tetragonal AlSb$_{16}$Si$_7$Zn$_8$ (I$\bar{4}$, #82), (213) slab by DFT-r2SCAN → surface energy per unit area 0.68 J m⁻²
D03-ordered triiron aluminide, (110) slab by DFT-r2SCAN → vacuum work function 4.75 eV
RbRuS2 (C2/c) by DFT-r2SCAN → atomic volume 26.6 Å³/atom
monoclinic Br$_7$GaS (Pc, #7), phosphorus-on-sulfur substitution (PS) by the study of a defect in HSE06 (with r2SCAN+rVV10's lattice and size correction) → donor level below the CBM (HSE06) 1.73 eV, E$_A$ − E$_{VBM}$ of the defect (HSE06) 1.57 eV, deepest defect level from the nearest band edge (HSE06) 1.57 eV
orthorhombic NbO$_3$Sr (Pnma, #62), (100) slab by DFT-r2SCAN → vacuum work function 2.72 eV
cubic MoO$_6$V$_3$ (Ia$\bar{3}$, #206) by r2SCAN+U (remark: the magnetic order is undecided) → net magnetization 0.15 μ_B/atom
Ti3Ni20B6 (Fm-3m) by DFT-r2SCAN → modulus of elasticity in shear 101 GPa, modulus of elasticity 266 GPa
monoclinic BeMg$_{16}$S$_8$Se$_{16}$Zn$_7$ (Pm, #6) by r2SCANh → net magnetization 0.00 μ_B/atom
Ho3TlN (holmium thallium nitride) (Pm-3m), (110) surface plane by DFT-r2SCAN → surface energy per unit area 1.43 J m⁻²
chalcopyrite-ordered In$_{0.5}$Ga$_{0.5}$As by r2SCAN+rVV10 → net magnetization 0.00 μ_B/atom
rhombohedral CaO$_8$P$_2$Sr$_2$ (R$\bar{3}$m, #166) by r2SCAN+U, at the ground state's structure → estimated energy of the trivalent cerium 5d state below the bottom of the conduction band 1.27 eV
triclinic Be$_8$Cd$_{31}$IrTe$_{40}$ (P1, #1) by r2SCAN+rVV10 → formation energy per atom -0.46 eV/atom
full-Heusler GaRu$_2$Ta by DFT-r2SCAN → atomic volume 14.5 Å³/atom
orthorhombic SrZn (Pnma, #62) by the RPA on formation and cohesion (on r2SCAN's orbitals) → cohesive energy in the random-phase approximation 1.49 eV/atom
monoclinic Al$_2$Ge$_2$O$_7$ (C2/c, #15), carbon interstitial ($\mathrm{C_{i}}$) by the study of a defect (r2SCAN, against HSE06's band edges) → mid-gap defect formation energy in the most favourable chemical-potential limit 3.63 eV, interstitial formation energy at mid-gap (elemental reference) 3.63 eV
tetragonal Ag$_2$AlTe$_4$Tl (I$\bar{4}$, #82) by r2SCAN+rVV10 → atomic volume 32.4 Å³/atom
tetragonal AlGaMgTe$_4$ (I$\bar{4}$, #82) by DFT-r2SCAN → modulus of elasticity in shear 17 GPa, modulus of elasticity 43 GPa
tetragonal AgCu$_3$ (P4/nmm, #129) by DFT-r2SCAN → atomic volume 12.9 Å³/atom
cubic thallium hexachlorostannate (Fm$\bar{3}$m, #225) by r2SCAN+rVV10 → atomic volume 26.7 Å³/atom; vs expt.: volume = 27.53 Å³/atom (diffraction)
cubic InRu$_4$Zr$_3$ (Im$\bar{3}$m, #229) by DFT-r2SCAN → net magnetization 0.00 μ_B/atom
CaYZn10 (Pmmm) by DFT-r2SCAN → modulus of elasticity in shear 54 GPa, modulus of elasticity 133 GPa
triclinic Cd$_2$Y$_{13}$ (P$\bar{1}$, #2) by r2SCAN+rVV10 → calculated band gap E$_g$ 0.00 eV
orthorhombic NTi$_4$ (Cmmm, #65), (201) slab by PET-MAD, on structures that it relaxed and DFT didn't (remark: on (201), next to Ti) → MLIP energy of adjacent coadsorbed H$_2$O fragments (MLIP-relaxed structures) -4.48 eV
tetragonal GeHfV (I4/mmm, #139), (110) slab by DFT-r2SCAN → surface energy per unit area 2.09 J m⁻²